First-principles data

Mg3LuSc2N3O3 (C2/m) by HISS → harmonic average of the effective mass of holes over crystal directions 0.361 mₑ, polycrystalline shear modulus in the Voigt-Reuss-Hill approximation 148.5 GPa, isotropic Young's modulus in the Voigt–Reuss–Hill (VRH) scheme 353.7 GPa, max. Γ phonon freq. (computed cell) 669.1 1/cm, ΔE_mix vs. P4/mmm MgScNO and P4/mmm MgLuNO 10.36 meV atom⁻¹, isotropic Poisson ratio (VRH) 0.191
Cd₂OS (P3m1) by HSE06 → calculated E_LUMO − E_HOMO 0.504 eV
ordered ReSe₀.₅Te₁.₅ (P-1), nanosheet, 1L by rVV10 → cleavage energy 0.42 J/m2
fergusonite LaNbO4 (C2/c), P substituting for O (site 2 of 2), 1 in 16 by PBE0 (remark: doubtful) → calculated largest spacing between adjacent energy levels near the Fermi level 2.326 eV [experimental value: LaNbO4 (C2/c): optical gap = 4.35 eV (from a fit that allows for excitons, at an unstated temperature, by diffuse reflectance, on a powder)]
MoNiCu (P-6m2), (11-20) facet, 4.1 Å thick film by LDA → DOS within ~0.2 eV of EF 1.355 states/eV per atom
BaCa2P2 (P-3m1) by PBEsol → calculated Eg (direct) 1.391 eV
NbAlC (P4/nmm), (110) facet, 11.1 Å thick film by BLYP → DOS within ~0.2 eV of EF 0.477 states/eV per atom
Ta₂NbCo₉ (R-3m), (0001) facet, 18.5 Å thick film by HSEsol → DOS within ~0.2 eV of EF 0.280 states/eV per atom, spin polarization near the Fermi level -9.40 %, maximum spin magnetic moment on a single atom 1.749 Bohr magnetons
Pb3Sn3Se2Te4 (Cm), neutral Pb-on-Te antisite (site 2 of 4), 36-atom cell, from the pure elements by PET-OMAD-S (machine-learned potential) → E_form 1.49 eV
NbMo3SSe7 (P3m1), neutral Mo vacancy (site 2 of 3), 36-atom cell, from the pure elements by rVV10 → E_form 4.78 eV
NbPtCu4 (F-43m), neutral Pt vacancy, 24-atom cell, from the pure elements by rev-vdW-DF2 (remark: doubtful: it includes the strain energy of another functional's geometry) → E_form 3.47 eV
SrMg4Ga2 (Cmmm), (100) surface, 6.8 Å film by r²SCAN → work function 3.58 eV
nickel diselenide (NiSe₂) (P-3m1), nanosheet, 1L by rVV10 → electron affinity 5.05 eV
Zr₃NbBi (C2/m), (100) facet, 10.9 Å thick film by HSE06 → work function 3.53 eV
MoPt₅, (010)-cut slab, thickness ≈ 12 Å, Au substituted for the outermost Pt by LDA → calculated E_gap 0.00 eV
Ta₃Nb₂TiC₆ (P-1), substitutional boron on the carbon site (next to 2 Nb, 3 Ta and 1 Ti), 1/12 substitution by r2SCAN+SOC → DOS within ~0.4 eV of EF 0.325 states/eV per atom